First-principles data

W3Te4 in P63/m (+1.5% uniaxial strain along [1-100]) was studied in r²SCAN, where its lattice constant c equals 3.528 Å, its density equals 10.21 g/cm³, its mean distance to the nearest neighbour equals 2.735 Å, its shortest distance from Te to its first shell of neighbours equals 2.728 Å, its longest distance from Te to its first shell of neighbours equals 3.170 Å and its mean transverse strain equals -0.376 %.
Ba3Hf2O7 in I4/mmm (+0.75% (100) biaxial strain) was studied in r²SCAN, where its lattice constant c equals 21.98 Å, its density equals 7.613 g/cm³, its mean distance to the nearest neighbour equals 2.263 Å, its shortest distance from Ba to its first shell of neighbours equals 2.694 Å, its longest distance from Ba to its first shell of neighbours equals 2.974 Å and its strain normal to the (100) plane equals -0.375 %.
ordered Ge0.7Si0.3 in R3m (+1.6% (11-20) biaxial strain) was studied in r²SCAN, where its lattice constant c equals 49.21 Å, its density equals 4.377 g/cm³, its mean distance to the nearest neighbour equals 2.424 Å, its shortest distance from Ge to its first shell of neighbours equals 2.426 Å, its longest distance from Ge to its first shell of neighbours equals 2.491 Å and its strain normal to the (11-20) plane equals -0.607 %.
As measured, unstrained Pt2Si (I4/mmm) has a = 3.933, c = 5.91 Å. As measured, unstrained Pt2Si (α, ZrH2 type, I4/mmm) has a density of 15.196 g/cm³ (at 34 at.% Si, X-ray density). tetragonal Pt2Si (+2.4% (100) biaxial strain) was studied in r²SCAN, where its lattice constant c equals 6.108 Å, its density equals 14.72 g/cm³, its mean distance to the nearest neighbour equals 2.460 Å, its shortest distance from Si to its first shell of neighbours equals 2.460 Å, its longest distance from Si to its first shell of neighbours equals 2.520 Å and its strain normal to the (100) plane equals -2.908 %.
Within r²SCAN, Ag5Al in P4/mmm (ε_[100] = +0.75%, uniaxial) is found to have a lattice constant c of 11.90 Å, a density of 9.249 g/cm³, a mean distance to the nearest neighbour of 2.833 Å, a shortest distance from Ag to its first shell of neighbours of 2.770 Å, a longest distance from Ag to its first shell of neighbours of 2.935 Å and a mean transverse strain of -0.275 %.
Within r²SCAN, IKO6Sr2 in R-3 (-1.5% (11-20) biaxial strain) is found to have a lattice constant c of 13.93 Å, a density of 4.793 g/cm³, a mean distance to the nearest neighbour of 2.063 Å, a shortest distance from K to its first shell of neighbours of 2.500 Å, a longest distance from K to its first shell of neighbours of 2.580 Å and a strain normal to the (11-20) plane of 1.216 %.
Within HSE, Ag2Ba2F2SeTe in P4mm (+3% (100) biaxial strain) is found to have a lattice constant c of 9.962 Å, a density of 6.120 g/cm³, a mean distance to the nearest neighbour of 2.744 Å, a shortest distance from Ba to its first shell of neighbours of 2.635 Å, a longest distance from Ba to its first shell of neighbours of 2.752 Å and a strain normal to the (100) plane of -1.897 %.
high-temperature tetragonal NbO5P (+0.8% (100) biaxial strain) was studied in HSE, where its lattice constant c equals 4.187 Å, its density equals 3.902 g/cm³, its mean distance to the nearest neighbour equals 1.585 Å, its shortest distance from Nb to its first shell of neighbours equals 1.730 Å, its longest distance from Nb to its first shell of neighbours equals 1.995 Å and its strain normal to the (100) plane equals -0.299 %.
BiNbTiV in I4/mmm (-1% (100) biaxial strain) was studied in r²SCAN, where its lattice constant c equals 11.85 Å, its density equals 9.268 g/cm³, its mean distance to the nearest neighbour equals 2.774 Å, its shortest distance from Bi to its first shell of neighbours equals 2.921 Å, its longest distance from Bi to its first shell of neighbours equals 2.968 Å and its strain normal to the (100) plane equals 0.788 %.
Ni2P2Zr in I4/mmm (+1% (100) biaxial strain) was studied in r²SCAN, where its lattice constant c equals 9.553 Å, its density equals 6.883 g/cm³, its mean distance to the nearest neighbour equals 2.349 Å, its shortest distance from Ni to its first shell of neighbours equals 2.224 Å, its longest distance from Ni to its first shell of neighbours equals 2.243 Å and its strain normal to the (100) plane equals -0.753 %.
In experiments on unstrained GaN (P63mc), the density is 6.15 g/cm³ (298 K). In experiments on unstrained GaN (α, P63mc), a = 3.189, c = 5.184 Å. wurtzite GaN in P63mc (+3% (10-10) biaxial strain) was studied in r²SCAN, where its lattice constant c equals 5.339 Å, its density equals 5.865 g/cm³, its mean distance to the nearest neighbour equals 1.956 Å, its shortest distance from Ga to its first shell of neighbours equals 1.956 Å, its longest distance from Ga to its first shell of neighbours equals 1.996 Å and its strain normal to the (10-10) plane equals -1.747 %.
Within HSE, AgCdCuSe4Si in I-4 (ε_[110] = +1.2%, uniaxial) is found to have a lattice constant c of 11.34 Å, a density of 5.356 g/cm³, a mean distance to the nearest neighbour of 2.407 Å, a shortest distance from Cu to its first shell of neighbours of 2.444 Å, a longest distance from Cu to its first shell of neighbours of 2.445 Å and a mean transverse strain of -0.401 %.